When a 2D slab of InGa2Te3 in #12 (N = 2 layers) is calculated with HSE06+D3, the theoretical smallest direct gap is 1.979 eV.
When Na3Ba3AsSb2 in #189 is calculated with HSE06 hybrid DFT, the theoretical smallest direct gap is 1.262 eV.
When the (010) facet of sodium peroxide (NaO) in #71 (12.1 Å thick film) is calculated with MGGAC, the theoretical smallest direct gap is 2.305 eV.
We ran HSE06 hybrid DFT on NaPSe3 in P-1 and found that its theoretical smallest direct gap is 2.440 eV.
When the (010) facet of bismuth trioxide (Bi2O3) in #60 (5.2 Å thick film) is calculated with HSE06 hybrid DFT, the theoretical smallest direct gap is 4.115 eV. When bulk Bi2O3 (β, tetragonal, P-421c) is measured, the band gap is 2.58 eV.
We ran HSE06 hybrid DFT on Na2Li2CaBi2(11-20) in #166 (12.3 Å thick film) and found that its theoretical smallest direct gap is 0.947 eV.
We ran HISS+SOC on BaSrW2O8 in #119 and found that its theoretical smallest direct gap is 7.007 eV.
We ran HSE06 hybrid DFT on the (010) surface of BaBi2O6 in Fddd (4.0 Å film) and found that its theoretical smallest direct gap is 3.018 eV. As measured, bulk BaBi2O6 (P-31m) has an optical gap of 2.6 eV (diffuse reflectance).
When Ca2ZnNAs(100) in #11 (19.0 Å thick film) is calculated with HSE06 hybrid DFT, the theoretical smallest direct gap is 1.209 eV.
When zircon-type ytterbium orthovanadate(110) (9.9 Å thick film) is calculated with DFT (PBEsol) (remark: doubtful; 4f levels left out), the theoretical smallest direct gap is 2.637 eV. As measured, YbVO4 (I41/amd) has an optical gap of 3.79 eV (at an unstated temperature, by optical absorption, on a single crystal).
We ran HISS on Hg2SSe in #122 and found that its theoretical smallest direct gap is 0.410 eV.
When iron trialuminide (FeAl3) in #136 is calculated with HSEsol, the theoretical smallest direct gap is 1.325 eV.
We ran DFT-LDA on BaMgY2O5 in #71 and found that its theoretical smallest direct gap is 2.900 eV.
We ran HISS on Ga2BAs3(100) in #119 (9.4 Å thick film) and found that its theoretical smallest direct gap is 1.452 eV.
We ran sX-LDA on the (010) surface of HgIn2PbCl4 in C2/m (10.8 Å film) and found that its theoretical smallest direct gap is 2.065 eV.
When the (010) surface of ZnSe in Pmmn (18.4 Å film) is calculated with HSE06 hybrid DFT, the theoretical smallest direct gap is 2.517 eV. When bulk ZnSe (sphalerite, F-43m) is measured, the band gap is 2.58 eV (at Γ).